Simulation summary

Within r2SCAN+rVV10, Ga₂PbO₄ [Ama2, no. 40] is found to have a computed min. direct gap of 3.88 eV.
Within r2SCAN+rVV10, the Zn₅K₂As₄(001) surface [Cmcm, no. 63] is found to have a surface energy γ of 0.63 J/m^2.
wolframite-type MoMnO₄ [P2/c, no. 13] was studied in derived from displacements and Berry phases for the dielectric response (r2SCAN+U), where its average frequency of the IR-active modes equals 236 cm^-1.
ZnIn2SnSb4 [I-42m] was studied in r2SCAN meta-GGA, where its K_0 equals 45 GPa.
Within r2SCAN meta-GGA, the (131) surface of Mn6CoRu [Cmmm] is found to have a workfunction of 3.96 eV.
Sn₇GeO₁₆ [Immm, no. 71] was studied in AMSET without the carriers' screening of phonons (r2SCAN's bands fitted to HSE06's, with spin-orbit coupling), where its Seebeck coefficient calculated with AMSET at 900 K and a hole concentration of 10¹⁹ cm⁻³ equals 456 μV K⁻¹, its 1/τ_POP (holes, pure crystal, 900 K) equals 766.7 per ps and its POP share of the total hole scattering rate at 900 K (pure crystal) equals 99 %.
CdAg₂GeS₄ [Pna2₁, no. 33] (temperature: 300) was studied in DFT (PBEsol), where its c-axis lattice thermal conductivity at 300 K (BTE, PBEsol) equals 0.77 W/mK.
Hf₄ScN₄ [I4/m, no. 87] was studied in r2SCAN meta-GGA, where its average volume per atom equals 12.9 Å3/atom.
AlHg₂AgS₄ [I4̄, no. 82] was studied in r2SCAN meta-GGA, where its r2SCAN high-frequency relative permittivity equals 7.06.
In experiments on As4S5 (P21/m), the volume is 25.17 Å³/atom (diffraction). Within r2SCAN+rVV10, As₄S₅ [P2₁, no. 4] is found to have an average volume per atom of 25.9 Å3/atom.
Al₃Sc₂Tm₃O₁₂ [Ia3̄d, no. 230] (temperature: 300, grain: 20, mass of: Tm, mass: 87.6) was studied in Boltzmann equation in r2SCAN, with Tm's mass set to 87.6, where its coherence fraction κ_C/(κ_P + κ_C) at 300 K from r2SCAN BTE calculations with one element's mass modified equals 22.08 %, its four-phonon scattering fraction for heat-carrying modes at 300 K from the Boltzmann transport equation with r2SCAN and an altered atomic mass for one element equals 3.4 %, its κ-weighted median phonon MFP at 300 K with mass substitution on one element (Boltzmann transport, r2SCAN meta-GGA) equals 54.4 nm, its a-axis lattice thermal conductivity κ_lat at 300 K with mass substitution on one element (r2SCAN, phonon BTE) equals 4.99 W/mK, its r2SCAN lattice thermal conductivity κ_lat in the b direction at 300 K from the Boltzmann transport equation with one element's mass altered equals 4.99 W/mK and its r²SCAN Boltzmann transport lattice thermal conductivity κ_lat along c at 300 K with an artificial mass for one element equals 4.99 W/mK.
Within anisotropic Eliashberg theory in r2SCAN, GaPt₆Nb [Fm3̄m, no. 225] is found to have a r2SCAN superconducting critical temperature from the anisotropic Eliashberg equations of 0.0 K.